Task: estimate the r2SCAN result for orthorhombic Ga5AlP4Sb2 in Pmm2, orthorhombic (-1.5% (001) biaxial strain).
Answer: E_strained − E_unstrained 4.185 meV per atom and average in-plane stress (tensile positive) -1.990 GPa

Q: What does PBEsol give for monoclinic Ta2MoCO2 in Pm, monoclinic?
A: The cell volume per atom is 11.4 A^3/atom.

Q: What does PET-OMAD-S (machine-learned potential) give for face-centered cubic rhodium?
A: The aggregate compressional wave velocity VP is 6.355 km s⁻¹, the aggregate shear-wave velocity VS is 3.745 km s⁻¹ and the Debye temperature from elastic constants is 519.2 K.
As measured, it has a longitudinal speed of sound of 6190 m/s, a transverse speed of sound of 3.64 km/s (polycrystal) and a Debye temperature of 500 K (fcc, calorimetric, low-temperature limit).

Task: estimate the r2SCAN result for tetragonal Sm2ZnIn in P4/mmm, tetragonal.
Answer: formation energy -0.46 eV per atom

Task: estimate the r2SCAN result for trigonal Rh3Ag2Sb in P-3m1, trigonal (-1.2% (0001) biaxial strain).
Answer: lattice parameter a 4.415 angstrom, c lattice constant 5.531 angstrom, mass per unit volume 11.49 g/cm3, average nearest-neighbor distance 2.670 angstrom, minimum first-shell coordination distance d_min of Ag 2.668 angstrom and first-shell Ag bond distance (max.) 3.226 angstrom

Q: What does r2SCAN give for orthorhombic Y2In3Al3 in Pmmm, orthorhombic?
A: The cell volume per atom is 21.8 A^3/atom.

Q: What does PBEsol give for rhombohedral Na4ZnAs2 in R-3m, rhombohedral (under biaxial strain of -2.4% in the (0001) plane, other dimensions fixed)?
A: The calculated energy gap is 0.57 eV.

Task: estimate the PET-OMat-S (machine-learned potential) result for tetragonal CdSnSe2 in P4/mmm, tetragonal.
Answer: softest optical mode frequency at q = 0 (negative if unstable) 17.71 cm^-1

Q: What does HSE06 give for trigonal BaMgAu2In2 in P-3m1, trigonal?
A: The elastic stiffness c33 is 75.48 GPa, the elastic stiffness c44 is 17.24 GPa, the Poisson's ratio (Hill) is 0.351, the aggregate compressional wave velocity VP is 3.040 km s⁻¹, the aggregate shear-wave velocity VS is 1.458 km s⁻¹ and the Debye temperature from elastic constants is 164.4 K.

Task: estimate the HSE06 result for L12 TiPd3 in Pm-3m (+2% biaxial strain in the (001) plane).
Answer: softest optical mode frequency at q = 0 (negative if unstable) 103.2 cm^-1

Q: What does HSE06 give for Zn3SnO in Pm-3m?
A: The softest optical mode frequency at q = 0 (negative if unstable) is -118.7 cm^-1.

Q: What does DD-PBE0 give for zinc-blende CdS in F-43m (+1% biaxial strain in the (110) plane)?
A: The calculated energy gap is 2.02 eV.
As measured, unstrained CdS (β, zincblende, F-43m) has a band gap of 2.5 eV.

Q: What does PET-OMAD-S (machine-learned potential) give for NaCl-type zinc telluride (remark: without LO-TO splitting)?
A: The ω_max(Γ) is 85 cm^-1.
Measurements on ZnTe (zinc blende, F-43m) find a highest zone-centre phonon of 177 cm⁻¹ (single crystal, 300 K, off-resonance Raman).

Q: What does HSE12s give for tetragonal Ni2AuGa in P4/mmm, tetragonal?
A: The cell volume per atom is 12.9 A^3/atom.

Q: What does PET-OMat-S (machine-learned potential) give for hexagonal Pd2Si (palladium silicide) in P-62m, hexagonal (remark: without LO-TO splitting)?
A: The ω_max(Γ) is 341 cm^-1.

Q: What does r2SCAN give for B4 magnesium selenide?
A: The aggregate shear-wave velocity VS is 2.319 km s⁻¹ and the Debye temperature from elastic constants is 261.2 K.